LaAg4Al2 [I4/mmm, no. 139] | DFT-r2SCAN | volume 19 Å³/atom
K2SrCdBi2 [P-4m2, no. 115] | rSCAN | volume 39 Å³/atom
TiW3 [Fm-3m, no. 225] | EAM (force field) | volume 16 Å³/atom
Mn2FeRuNi2Ga2 [P-4m2, no. 115] | DFT-HSE06 (remark: doubtful) | volume 13 Å³/atom
Zr2Nb2Ta4SiGe3 [I4mm] | DFT-PBEsol | volume 17 Å³/atom
RbInBiH [P3m1] | MACE-MPA-0 (machine-learned potential) | volume 32 Å³/atom
NaZn2InS4 [Cm] | MACE-MPA-0 (machine-learned potential) | volume 23 Å³/atom
ScCu2Al3 [P6/mmm, no. 191] | DFT-PBEsol | volume 15 Å³/atom
ZrTiCoNiGe2 [Pm] | DFT-PBEsol | volume 14 Å³/atom
Mg2Zr2Cd [I4/mmm, no. 139] | MACE-MPA-0 (machine-learned potential) | volume 22 Å³/atom
NiCd3 [Pm-3m, no. 221] | DFT-r2SCAN | volume 18 Å³/atom
TaSn3S6Se2 [Pm, no. 6] | rVV10 | volume 24 Å³/atom
Cu4Cd3SnBi4 [P-43m, no. 215] | DFT-PBEsol | volume 22 Å³/atom
LaScZnIn [P42/mmc, no. 131] | DFT-HSE06 | volume 25 Å³/atom
LiInTe2 [Pnnm, no. 58] | PET-OMAD-S (machine-learned potential) | volume 27 Å³/atom
TiCo4Cu [F-43m, no. 216] | DFT-PBEsol | volume 11 Å³/atom
NbO-type MoN | MACE-MPA-0 (machine-learned potential) | volume 12 Å³/atom; vs observed: MoN (P63mc): volume 10.01 Å³/atom (diffraction)
ordered CaMgSi0.25Ge0.75 [I4mm, no. 107] | DFT-PBEsol | volume 23 Å³/atom
NbNi4 [Imma, no. 74] | MACE-MPA-0 (machine-learned potential) | volume 12 Å³/atom
Zr3Zn2O [P4132, no. 213] | DFT-PBEsol | volume 16 Å³/atom
Ca2WSeO8 [P2/c, no. 13] | DFT-PBEsol | volume 12 Å³/atom
Pd2NiTe6 [P-31m, no. 162] | BEEF-vdW | volume 25 Å³/atom
Pb3ZnSTe3 [Amm2] | DFT-HSE06 | volume 32 Å³/atom
Zr4CuAs [P4/mcc, no. 124] | MACE-MPA-0 (machine-learned potential) | volume 20 Å³/atom